Crystal & Space group & System & Theory & Remark & Result & lab value \\
\hline
monoclinic Y5HfN6 (yttrium hafnium nitride) & C2/m & at 5 GPa & r²SCAN & - & calculated energy band gap 0.0 eV & - \\
triclinic C22H10Cl4N2 & P-1 & at 4 GPa & DD-RSH-CAM & - & calculated energy band gap 2.7 eV & - \\
monoclinic Pb6CdSnTe8 (lead cadmium tin telluride) & P2/m & - & r²SCAN & - & Te-site bond length averaged over the 6 nearest neighbours 3.231 Å & - \\
monoclinic BiTeSe3 & P21/m & at 6 GPa & MS2 & - & V/N 25 Å³/atom & - \\
cubic FeSrO3 & - & spins parallel & PBEsol+SOC & - & calculated energy band gap 0.0 eV & FeSrO3 (Pm-3m): band gap = 0.0 eV (film, ellipsometry) \\
triclinic AgSb2Br12 & P-1 & - & optB88-vdW & - & V/N 29 Å³/atom & - \\
tetragonal Zr2IrNi3Si4 (zirconium iridium nickel silicide) & P-4m2 & -0.5% biaxial strain in the (001) plane & TPSS & - & calculated energy band gap 0.0 eV & - \\
monoclinic Ta2VTiHfC5 & Pm & +2.4% biaxial strain in the (001) plane & LDA & - & calculated energy band gap 0.0 eV & - \\
TaP & P63/mmc & - & PET-OMAD-S (machine-learned potential) & - & formation energy from the elements -0.4 eV atom⁻¹ & - \\
monoclinic Zr2FeSi2 (zirconium iron silicide) & C2/m & -1% uniaxial strain along [001] & HSE06 & - & V/N 16 Å³/atom & - \\
orthorhombic CTe2 & Cmce & - & HSE06+D3(BJ) & without LO-TO splitting & top zone-centre optical mode 1104 cm⁻¹ & - \\
monoclinic Cd4PbS3Se2 & C2/m & - & PET-OMAD-S (machine-learned potential) & - & V/N 22 Å³/atom & - \\
CaHgAl4Ge2 & R-3m & - & PET-OMat-S (machine-learned potential) & - & G_VRH 22.67 GPa; VRH Young's modulus 59.53 GPa; stiffness matrix element C11 87.70 GPa; stiffness matrix element C12 37.36 GPa; stiffness matrix element C13 39.77 GPa; stiffness matrix element C33 70.45 GPa & - \\
monoclinic ZrTiSe4 (zirconium titanium selenide) & P2/m & - & rVV10 & - & V/N 24 Å³/atom & volume = 23.13 Å³/atom (diffraction) \\
monoclinic Sr3Zn4Si2 (strontium zinc silicide) & C2/m & - & r²SCAN & - & V/N 24 Å³/atom & - \\
orthorhombic Ti3Re4Si (titanium rhenium silicide) & Pmmm & - & PBEsol & - & V/N 14 Å³/atom & - \\